Crystal & Symmetry & System & Functional & Remark & Volume per atom [Å3/atom] & lab value \\
\hline
Cs$_3$AgAuI & I4/mmm & - & MS-PBEl & - & 49.9 & - \\
Sr$_3$Zn$_2$O$_5$ & Immm & - & HSE06 & - & 14.5 & - \\
VMo$_3$ & Immm & - & PET-MAD-S 1.6 (machine-learned potential) & - & 15.1 & - \\
ordered In$_{0.8}$Al$_{0.2}$P & R3m & - & PET-OMAD-S (machine-learned potential) & - & 24.4 & - \\
chalcopyrite-type ZnSiP$_2$ & - & - & MS0 & - & 18.9 & - \\
ZnIn$_2$Se$_4$ & I$\bar{4}$ & - & LDA & - & 25.5 & volume 26.60 Å³/atom (diffraction) \\
MgZn$_4$S$_4$Se & R3m & - & r2SCAN & - & 20.8 & - \\
Pt$_2$P$_3$N & P2$_1$ & -3% [010] uniaxial strain & PBEsol & - & 13.7 & - \\
Mo$_5$Ru$_3$ & Cmmm & - & HSE06 & - & 14.7 & - \\
YInGa & P3m1 & - & BEEF-vdW & - & 23.6 & - \\
Ag$_2$Cu$_2$TiTe$_4$ & I$\bar{4}$2m & -0.75% biaxial strain parallel to (001) & HSE06 & - & 26.9 & - \\
VGaO2 & R-3m & - & MACE-MPA-0 (machine-learned potential) & doubtful: it relaxed to a cell whose proportions differ from the given one's by over 8% & 12.6 & - \\